Computed values

Formula, Symmetry, Case, Method, Remark, Result, measured
rhombohedral AsSbSTe₂, "R3m, rhombohedral", "Se-for-S substitution (SeS), substituted fraction x = 1/7", revTPSS, doubtful: it includes the strain energy of another functional's geometry, substitution energy -0.15 eV, -
orthorhombic dicalcium cuprate (Ca₂CuO₃), "Immm, orthorhombic", "(001) facet, 6.0 Å slab", LDA+U, doubtful, density of states within about 0.2 eV of the Fermi level 0.108 states/eV per atom, -
tetragonal intermetallic TiAu₂, "I4/mmm, tetragonal", "(001) facet, 8.5 Å slab", PBEsol, -, work function 5.24 eV, -
W2CO, P3m1, "(11-20) surface, 4.4 Å film", r2SCAN, doubtful: it includes the strain energy of another functional's geometry, surface energy 1.54 J/m2, -
AlB2-type CaGa₂, -, -, PBEsol, -, density of states within about 0.2 eV of the Fermi level 0.491 states/eV per atom; mean Fermi velocity 5.681 10⁵ m/s, -
ilmenite-type ZnSnO3, R-3, "(0001) surface, 14.0 Å film", PBEsol+D3(BJ), -, calculated smallest direct gap 1.966 eV, "bulk ZnSnO3 (R-3): band gap 3.7 eV (powder, optical absorption)"
tetragonal ordered Cd₀.₅Hg₀.₅Te, "P-4m2, tetragonal", "Al-for-Hg substitution (AlHg), doped with 25% aluminum", MS2, -, calculated gap between filled and empty levels 0.000 eV, -
SnSi5C6, P3m1, "neutral C vacancy (site 1 of 6), 48-atom cell, from the pure elements", PBEsol, -, formation energy 3.88 eV, -